BaTa2V2O11 (R-3m): theory against experiment

Band gap: calculated: DD-r2SCANH with spin-orbit coupling 5.02 eV; GW (G₀W₀@r2SCAN) 4.66 eV; r2SCAN+U 3.10 eV; DFT-HSE06 4.11 eV; DFT-r2SCAN 3.07 eV | expt.: 2.36 eV (powder, UV-vis diffuse reflectance)